Simulation summary

Crystal & Space group & System & Method & Remark & Highest zone-center phonon frequency [cm-1] & experiment \\
\hline
intermetallic IrRh$_{7}$ & Fm$\bar{3}$m, cubic & - & r2SCAN & without LO-TO splitting & 240 & - \\
ScRhPdCd & F-43m & - & HISS & without LO-TO splitting & 216 & - \\
CaTl2I4 & C2/m & at 1 GPa & r2SCAN & without LO-TO splitting & 186 & - \\
Nb10MnRe & I4/mmm & - & PBEsol & without LO-TO splitting & 252 & - \\
intermetallic ZrIrLiAl & F$\bar{4}$3m, cubic & - & PBEsol & without LO-TO splitting & 423 & - \\
BaSr$_{3}$Cl$_{4}$F$_{4}$ & I4mm, tetragonal & - & PBEsol & without LO-TO splitting & 265 & - \\
barium cobalt nickel phosphide BaCoNiP$_{2}$ & I$\bar{4}$m2, tetragonal & - & SevenNet-0 (machine-learned potential) & without LO-TO splitting & 341 & - \\
In5As2Sb3 & Imm2 & -4.5% biaxial strain in the (001) plane, other dimensions held & PBEsol & without LO-TO splitting & 238 & - \\
hafnium telluride Hf$_{3}$Te$_{2}$ & I4/mmm, tetragonal & +4.5% uniaxial strain along [100], other dimensions held & r²SCAN+D3(BJ) & without LO-TO splitting & 178 & - \\
GaAl$_{3}$PAs$_{3}$ & Pm, monoclinic & - & PBEsol & without LO-TO splitting & 409 & - \\
Ba$_{2}$SiGe & Amm2, orthorhombic & - & PBEsol & without LO-TO splitting & 272 & - \\
Hf3Ru2Pt & P4/mmm & - & PET-OMat-S (machine-learned potential) & without LO-TO splitting & 186 & - \\
intermetallic HfRuIrAl & F$\bar{4}$3m, cubic & +2% uniaxial strain along [111] & r2SCAN & without LO-TO splitting & 289 & - \\
powellite (CaMoO$_{4}$) & - & +3% uniaxial strain along [110], other dimensions held & HSE06 & without LO-TO splitting & 920 & unstrained CaMoO4 (scheelite, I41/a): highest zone-centre phonon = 880 cm⁻¹ (powder, Raman) \\
intermetallic Y$_{2}$RuNiZn & Imm2, orthorhombic & -1% biaxial strain in the (001) plane & r2SCAN & without LO-TO splitting & 204 & - \\
TiNi2 & Fd-3m & - & r2SCAN & without LO-TO splitting & 412 & - \\